Calculated properties

Formula; Symmetry; System; Functional; Remark; Result; experiment
fluorite-type SrCl2; Fm-3m; -; revTPSS; -; lattice parameter a 7.006 angstrom; a = 7 Å (cubic)
CoSn-type RhPb; -; -; GGA-PBE; -; "lattice parameter a 5.752 angstrom; unit cell dimension c 4.519 angstrom"; a = 5.678, c = 4.428 Å (diffraction)
CsCl-type rhodium aluminide; -; -; r2SCAN+D4; -; lattice parameter a 2.968 angstrom; a = 2.98 Å (CsCl type)
alpha-aluminium oxyhydroxide; -; -; rev-vdW-DF2; -; E_f -2.44 eV/atom; formation enthalpy -992.3 kJ/mol (diaspore, 298 K)
Zn₄Si₂O₇(OH)₂·H₂O; Imm2; -; B3LYP; -; "elastic stiffness constant C33 124 GPa; elastic stiffness constant C44 19.6 GPa; elastic stiffness constant C66 26.4 GPa"; -
CsCdAuS₂; Cmme; -; BEEF-vdW; -; V/N 30.9 Å³ per atom; volume 27.93 Å³/atom (diffraction)
europium(II,III) sulfide (Eu₃S₄); I-43d; -; optB88-vdW; -; E_f -2.14 eV/atom; -
zircon-type neodymium vanadate; -; on the r2SCAN structure; r2SCAN0; 4f levels left out; calculated band gap 5.57 eV; optical gap 3.72 eV (zircon, single crystal, 298 K, UV-vis absorption)
molybdenum borocarbide (Mo₂BC); Cmcm; -; r2SCAN0; -; B0 367 GPa; -
orthorhombic zinc silicon nitride; Pna2₁; -; vdW-DF3-opt2; -; E_f -0.93 eV/atom; -
RhAs3; Im-3; -; r2SCAN+D4; -; V/N 19.0 Å³ per atom; volume 18.86 Å³/atom (diffraction)
MnSO4; Cmcm; -; r2SCAN+D3; D3 may have made this false; E_f -1.77 eV/atom; formation enthalpy -1066 kJ/mol (powder, 298.15 K, calorimetry)